formula  space group  case  expt.  theory  remark  result
germanium tetrabromide  I-42m  at 6 GPa  -  HSE06+D3  doubtful  orientationally averaged effective hole mass (harmonic average) 0.689 m_0
Si4H11NO2Te  Pmn21  -  -  HSE06+D3(BJ)  doubtful  orientationally averaged effective hole mass (harmonic average) 4.117 m_0
Pb2ScBiO6  R-3  -0.75% uniaxial strain along [0001]  -  optPBE-vdW  doubtful  orientationally averaged effective hole mass (harmonic average) 1.598 m_0
In2Ga2S3Se  R3m  -  -  rev-vdW-DF2  -  orientationally averaged effective hole mass (harmonic average) 0.260 m_0
Ca2AgBiSe4  P2/m  -  -  optPBE-vdW  -  orientationally averaged effective hole mass (harmonic average) 0.435 m_0
Hf2Pd2GaBi  P-4m2  -  -  vdW-DF3-opt1  doubtful: the gap is so narrow that the bands may be inverted  orientationally averaged effective hole mass (harmonic average) 0.688 m_0
wurtzite zinc selenide  -  -3% uniaxial strain along [11-20]  unstrained ZnSe (zincblende, F-43m): hole mass = 0.6 m_e (300 K)  PBEsol  -  orientationally averaged effective hole mass (harmonic average) 0.257 m_0; energy relative to the unstrained structure 5.131 meV/atom; uniaxial stress (+ tensile, − compressive) -2.474 GPa
CaOF  C2/m  -  -  r2SCAN  doubtful  orientationally averaged effective hole mass (harmonic average) 7.573 m_0
GeH3BCl5PPb  P21/m  at 1 GPa  -  rVV10  doubtful  orientationally averaged effective hole mass (harmonic average) 2.561 m_0
C6H2B2Cl2S4  P-1  at 2 GPa  -  LDA  doubtful  orientationally averaged effective hole mass (harmonic average) 0.873 m_0
Lu2AlNbO7  Cm  +0.8% biaxial strain in the (001) plane  -  r2SCAN  doubtful  orientationally averaged effective hole mass (harmonic average) 3.488 m_0
C20H8N2S4  P21  at 4.5 GPa  -  optPBE-vdW  doubtful  orientationally averaged effective hole mass (harmonic average) 1.477 m_0
Ca2CrO3Br  P4/nmm  -  -  r2SCAN+D3(BJ)  not the ground state  orientationally averaged effective hole mass (harmonic average) 2.972 m_0; isotropic shear modulus μ (Hill approximation) 43.50 GPa; E_VRH 104.8 GPa; elastic stiffness coefficient c11 204.9 GPa; elastic stiffness coefficient c12 57.83 GPa; elastic stiffness coefficient c13 25.52 GPa
Cd3S2Se  R3m  -  -  PBEsol  -  orientationally averaged effective hole mass (harmonic average) 0.249 m_0
CH7F5N6O2S  P-1  at 2 GPa  -  LDA  doubtful  orientationally averaged effective hole mass (harmonic average) 8.332 m_0
Na2CAs2  I4/mmm  -  -  WC  -  orientationally averaged effective hole mass (harmonic average) 0.318 m_0
C4H8N10O8  P-1  -  -  rev-vdW-DF2  doubtful  orientationally averaged effective hole mass (harmonic average) 7.048 m_0
MgTiIrAl  F-43m  -  -  PBEsol  -  orientationally averaged effective hole mass (harmonic average) 0.835 m_0; isotropic shear modulus μ (Hill approximation) 76.45 GPa; E_VRH 197.8 GPa; elastic stiffness coefficient c11 209.1 GPa; elastic stiffness coefficient c12 134.7 GPa
CsTlAg2Br4  I222  -  -  PBEsol  -  orientationally averaged effective hole mass (harmonic average) 0.729 m_0; isotropic shear modulus μ (Hill approximation) 3.29 GPa; E_VRH 8.95 GPa; VRH Poisson's ratio 0.359; longitudinal sound speed in the polycrystalline material 1.676 km s⁻¹
calcium nitride  P63/mmc  -  -  LDA  -  orientationally averaged effective hole mass (harmonic average) 1.641 m_0; median photon energy of the optical transitions 4.130 eV
ScGeBiTe4  -  2D sheet, +3% biaxial strain in its plane  -  r2SCAN  -  orientationally averaged effective hole mass (harmonic average) 0.654 m_0; energy relative to the unstrained structure 12.90 meV/atom; average in-plane stress (tensile positive) 3.005 N/m
Al4ZrGeO10  Amm2  -  -  TASK  -  orientationally averaged effective hole mass (harmonic average) 1.432 m_0
C3H6N8  P-1  -1% biaxial strain in the (001) plane  -  rVV10  doubtful  orientationally averaged effective hole mass (harmonic average) 2.498 m_0
TiRuAl2  F-43m  +2.25% biaxial strain in the (111) plane, other dimensions held  -  MVS  -  orientationally averaged effective hole mass (harmonic average) 0.617 m_0
Mg2SnSiAs4  I-4  -1% biaxial strain in the (100) plane  -  BLYP+D3(BJ)  -  orientationally averaged effective hole mass (harmonic average) 0.254 m_0
Sr2Mg2SiGe  Pmc21  -  -  r2SCAN  doubtful: the gap is so narrow that the bands may be inverted  orientationally averaged effective hole mass (harmonic average) 0.246 m_0
Ga5Al3TeSe7  P3m1  at 1.5 GPa  -  r2SCAN+D3(BJ)  -  orientationally averaged effective hole mass (harmonic average) 0.279 m_0
LiTaRuSi  F-43m  -  -  SG4  -  orientationally averaged effective hole mass (harmonic average) 0.610 m_0; isotropic shear modulus μ (Hill approximation) 100.2 GPa; E_VRH 258.2 GPa; elastic stiffness coefficient c11 284.3 GPa; elastic stiffness coefficient c12 163.1 GPa
wurtzite indium phosphide  -  +1.5% shear strain between [0001] and [1-100]  InP (P63mc): hole mass = 0.25 m_e (nanostructure, in the basal plane, magneto-photoluminescence up to 29 T)  PBEsol  -  orientationally averaged effective hole mass (harmonic average) 0.145 m_0; energy relative to the unstrained structure 0.466 meV/atom; σ_shear 0.400 GPa
C28H12F4N4O2S2  P-1  at 4 GPa  -  r2SCAN+D3(BJ)  doubtful: two programs disagree under rVV10  orientationally averaged effective hole mass (harmonic average) 0.880 m_0
Ba2SrZr2TiO9  P-3m1  -  -  PBEsol  doubtful  orientationally averaged effective hole mass (harmonic average) 1.203 m_0
Sn4S2SeTe  R3m  -  -  TASK  doubtful  orientationally averaged effective hole mass (harmonic average) 0.109 m_0